Compound & Space group & Case & Functional & Remark & Calculated band gap [eV] & lab value \\
\hline
WC-type VN & P-6m2 & - & vdW-DF-cx & - & 0.0 & VN (NaCl type, Fm-3m): band gap = 0 eV (a metal, no gap) \\
SrMg5P4 & P-3m1 & - & LDA & - & 1.1 & - \\
Heusler HfPd2Sn & Fm-3m & +1.6% biaxial strain in the (001) plane, other dimensions held & HSE06 & - & 0.0 & - \\
GaAl3P3As & Pm & - & PBE0 & - & 2.7 & - \\
HfZrTiS6 & Cm & - & HSEsol+SOC & - & 1.2 & - \\
HgZn7S6Te2 & P3m1 & (0001) in-plane biaxial strain of +3% & GW (G0W0@r2SCAN) & - & 1.3 & - \\
Ba2LuSbO6 & R-3m & lattice fixed to that of Ba2LuBiO6 & LDA & - & 2.9 & - \\
CsK2Tl2H5 & C2/m & - & HSE12s+SOC & - & 0.3 & - \\
Li2Ba2ZrS5 & C2/m & -0.5% biaxial strain in the (001) plane & DSH & - & 2.5 & - \\
SnSe2 & R-3m & - & HISS+SOC & - & 1.1 & SnSe2 (phase not stated): band gap = 1.0 eV (single crystal, indirect, forbidden transitions, optical absorption) \\
GaAl6BN8 & F-43m & external pressure of 6 GPa & revTPSS & - & 3.1 & - \\
GeGaAsSe & P3m1 & - & r2SCANh & - & 1.2 & - \\
ordered Hf0.5Ti1.5Cu & P4mm & - & HSE06 & - & 0.0 & - \\
rock-salt BaTe & Fm-3m & +1.5% biaxial strain in the (001) plane & RS-DDH & - & 2.6 & - \\
CaCdZn2S4 & Amm2 & - & DD-r2SCANH & - & 3.4 & - \\
CdBeZn2O4 & I-42m & - & PBE0 & - & 3.4 & - \\
2H-WS2 & - & -1.5% uniaxial deformation along [1-100] & HSE06+D3(BJ) & - & 1.6 & WS2 (layered van der Waals crystal, P63/mmc): band gap = 1.4 eV (300 K, ionic liquid-gated ambipolar transistor transfer curves) \\
RuPt2 & P-3m1 & - & r²SCAN & - & 0.0 & - \\
TaWMo2 & Cmmm & - & PBEsol & - & 0.0 & - \\
CuSc3As2Te2 & P-4m2 & - & r2SCANh & - & 1.2 & - \\
Mg3BN3 & P4/mmm & (001) in-plane biaxial strain of +2% & PBEsol & doubtful: the gap is so narrow that the bands may be crossed or inverted & 0.0 & - \\
Sb & C2/m & - & r2SCAN+D3(BJ) & - & 0.0 & Sb (amorphous): band gap = 0.1 eV \\
LaBiAl2O6 & Imm2 & -3% uniaxial deformation along [100] & HSE06 & - & 4.7 & - \\
NaLiSnF6 & P312 & - & r²SCAN & - & 6.2 & - \\